## antiperovskite Cu4N
MACE-MPA-0 (machine-learned potential) results
volume: 11.5 Å³ per atom

## anatase TiO2 (I41/amd), -1.5% uniaxial strain along [100]
optB88-vdW results
volume: 11.6 Å³ per atom
observed: unstrained TiO2 (I41/amd): volume = 11.36 Å³/atom (diffraction)

## La6Al2NO (Fm-3m), -1% biaxial strain in the (110) plane
MACE-MPA-0 (machine-learned potential) results
volume: 25.5 Å³ per atom

## Mn4FeAl2O (P-3m1)
SevenNet-l3i5 (machine-learned potential) results
remark: doubtful: it relaxed to a cell whose proportions differ from the given one's by over 8%
volume: 13.2 Å³ per atom